compound & space group & case & functional & remark & formation energy [eV/atom] & experiment \\
\hline
CuAu-ordered CuInS2 & P-4m2 & - & r²SCAN & - & -0.7 & CuInS2 (I-42d): formation enthalpy = -222 kJ/mol (give or take 0.034, from 902 to 1,110 K, by Knudsen-cell mass spectrometry) \\
V$_{5}$Cu & P4/mmm, #123 & - & r2SCAN+SOC & doubtful: it includes the strain energy of another functional's geometry & 0.1 & - \\
Cr$_{2}$CN & P$\bar{6}$m2, #187 & 1/1 superlattice & GGA-PBEsol & - & -0.4 & - \\
CrW3 & Immm & - & r²SCAN & - & 0.1 & - \\
PdNiGe & P4/nmm, #129 & - & r2SCAN-L & doubtful: it includes the strain energy of another functional's geometry & -0.4 & - \\
SbNbO$_{4}$ & Cmc2$_{1}$, #36 & - & r2SCAN+rVV10 & - & -2.4 & - \\
AgAlGaS$_{3}$Br & Cm, #8 & 1/1 superlattice & DFT-LDA & doubtful: it includes the strain energy of another functional's geometry & -0.8 & - \\
Hf2Sn & I4/mmm & - & RPA@r2SCAN & - & -0.4 & - \\
ordered Cd$_{0.5}$Zn$_{0.25}$Hg$_{0.25}$S & Pm, #6 & 1/1 superlattice & r²SCAN & - & -0.7 & - \\
Y2Hf4C3N3 & P2/m & 1 + 1 superlattice & HSE & doubtful: it includes the strain energy of another functional's geometry & -1.4 & - \\
YNiPtB$_{2}$C & Cmmm, #65 & 2/2 superlattice & r2SCAN+rVV10 & - & -0.7 & - \\
YPdAsP & P4/nmm, #129 & - & MS1 & doubtful: it includes the strain energy of another functional's geometry & -1.0 & - \\